Computed values

HSE06 gives ilmenite-type ZnSnO3 [R-3] a calculated Eg (direct) of 3.435 eV. Experiment gives it an optical gap of 3.7 eV (at an unstated temperature, by optical absorption). PET-OMAD-S (machine-learned potential) gives MgTiIr2 [Fm-3m] a longitudinal sound velocity vl (polycrystalline) of 5.116 km/s, a polycrystalline shear wave velocity of 2.841 km/s and a Debye temperature ΘD from the average sound velocity of 387.4 K. B3PW91 predicts that tetragonal In5GaAs6 [P-4m2] has a calculated Eg (direct) of 0.686 eV. PET-OMat-S (machine-learned potential) predicts that hexagonal CePdAs [P6_3/mmc] (remark: without LO-TO splitting) has an ω_max(Γ) of 213 1/cm. PET-OMAD-S (machine-learned potential) gives cubic NbIrPb [F-43m] an atomic volume of 20.5 Å3/atom. PBEsol predicts that orthorhombic CdBe3S3Se [Pmm2] (-1.5% uniaxial strain along [100]) has a lowest optical-branch frequency at the BZ center (negative for an imaginary mode) of 64.64 1/cm. LDA gives orthorhombic Ti3Zn2NiInAl2 [Amm2] a density of states N(E) averaged over approximately EF ± 0.2 eV of 0.738 states/eV per atom. PBEsol gives AgAuCuSbSe4 [P222] (on the lattice of AgAuCuSbTe4) (remark: without LO-TO splitting) an ω_max(Γ) of 168 1/cm.